Computed values

compound & symmetry & functional & remark & E_form [eV atom⁻¹] & expt. \\
\hline
Mg4Sb2O & No. 139 & TPSS & - & -1.1 & - \\
MgPb4S3Se2 & No. 107 & PBEsol & - & -0.7 & - \\
TiW2C2 & Immm & r2SCAN & - & -0.4 & - \\
Ba2AgAuO4 & C2/m & MS0 & - & -1.6 & - \\
Cd2Zr3O8 & C2/m & HSE06 & - & -2.7 & - \\
PdGaIn4 & P4/mmm & PET-OMat-S (machine-learned potential) & - & -0.2 & - \\
RbGeH2 & C2 & BEEF-vdW & - & -0.1 & - \\
Pd2GeSi & No. 99 & PBEsol & - & -0.5 & - \\
NaLi2KI4 & I-42m & PBEsol & - & -1.4 & - \\
MnP-type IrSi & No. 62 & MACE-MPA-0 (machine-learned potential) & - & -0.7 & formation enthalpy = -127.6 kJ/mol (powder, high-temperature mixing calorimetry) \\
CdGe2As2 & No. 166 & LDA & - & 0.0 & - \\
Zr2Cu4Se3S3 & No. 8 & HSE06 & - & -1.0 & - \\
ZrGe & No. 225 & AM05 & - & -0.8 & - \\
IBr3Cl4 & No. 6 & rVV10 & - & -0.4 & - \\
ZrTiSeTe3 & No. 156 & r2SCAN & doubtful: it includes the strain energy of another functional's geometry & -1.0 & - \\
AuPtIrTi & No. 47 & r2SCAN & - & -0.6 & - \\
Cr2Tl & I4/mmm & RPA@r2SCAN & - & 0.5 & - \\
Ti2Te & No. 139 & HSE06 & - & -0.5 & - \\
HfTi2C3 & P-3m1 & HSE06 & - & -0.7 & - \\
SnGe3SeTe3 & No. 160 & PBEsol+SOC & doubtful: it includes the strain energy of another functional's geometry & -0.2 & - \\
PdPtGe4 & No. 123 & PET-OMAD-S (machine-learned potential) & - & -0.3 & - \\
Ti2NiPd & P4mm & r2SCAN & - & -0.4 & - \\
SnMgSi2Sb4 & No. 82 & LDA & doubtful: it relaxed to a cell whose proportions differ from the given one's by over 8% & 0.2 & - \\
PdPt5Si3 & No. 38 & r2SCAN & - & -0.7 & - \\